DFT results

When Al₂GaP₃ in Cmc2₁ is calculated with r2SCANh, the energy of formation is -0.69 eV/atom.

When NaC2N3 in R32 is calculated with DFT-r2SCAN, the energy of formation is -0.19 eV/atom.

We ran DFT-r2SCAN on Ni₃Mo₂Ta₁₀ in Cmmm and found that its energy of formation is -0.07 eV/atom.

We ran DFT-PBE on sodium tetrahydridoborate in Cmc2₁ and found that its energy of formation is -0.32 eV/atom. Experiment gives NaBH4 (cubic, Fm-3m) a formation enthalpy of -183.3 kJ/mol, or -0.3166 eV/atom (298 K).

When niobium dioxychloride in Pnma is calculated with r2SCAN+rVV10, the energy of formation is -2.52 eV/atom.

We ran DFT-r2SCAN on Ni₉La₂Sb in Cmmm and found that its energy of formation is -0.30 eV/atom.

We ran DFT-r2SCAN on SnFeCsS₃ in Fmm2 and found that its energy of formation is -0.85 eV/atom.

When GaYI in P-3m1 is calculated with r2SCAN+D4, the energy of formation is -1.22 eV/atom.

We ran r2SCAN+rVV10 on PtK₂Te₂ in Immm and found that its energy of formation is -0.93 eV/atom.

We ran DFT-r2SCAN on K3AsF6 in C2/m and found that its energy of formation is -2.65 eV/atom.

When Cr₂ClF₅ in Pmn2₁ is calculated with r2SCAN+U, the energy of formation is -2.69 eV/atom.

We ran DFT-r2SCAN on Cu3Al in I4/mmm and found that its energy of formation is -0.20 eV/atom. As measured, Cu3Al (phase not stated) has a formation enthalpy of -16.8 kcal/mol (298 K).

We ran PBE0 on barium metasilicate in P2₁ and found that its energy of formation is -3.10 eV/atom. Measurements on BaSiO3 (P212121) find a formation enthalpy of -1623.6 kJ/mol (298 K).

We ran DFT-r2SCAN on Mn₃As₂ in Pn-3m and found that its energy of formation is -0.33 eV/atom.

We ran r2SCAN+U+rVV10 on MoVCl₄ in P2/c and found that its energy of formation is -1.26 eV/atom.

We ran DFT-r2SCAN on Sn₄CoLa₂ in P-1 (NM calculation) and found that its energy of formation is -0.60 eV/atom.

We ran r2SCAN+D4 on P₆S₁₉ in P1 and found that its energy of formation is -0.03 eV/atom.

When Ba2MnS3 in C2221 is calculated with DFT-r2SCAN, the energy of formation is -2.00 eV/atom.

When RhCs₂H₅ in P4/mmm is calculated with DFT-r2SCAN, the energy of formation is -0.28 eV/atom.

We ran DFT-PBE on WKPN₄ in I-4 and found that its energy of formation is -0.49 eV/atom.

We ran DFT-r2SCAN on MgBaLi in Imma and found that its energy of formation is -0.03 eV/atom.

When praseodymium cobaltate in P6₃mc is calculated with DFT-PBE, the energy of formation is -2.09 eV/atom.

We ran DFT-r2SCAN on CrNaF₆ in R-3 and found that its energy of formation is -2.63 eV/atom.

We ran DFT-r2SCAN on FeOCl in Pmmn and found that its energy of formation is -1.43 eV/atom. As measured, it has a formation enthalpy of -1.431 eV/atom (powder, 298 K, calorimetry).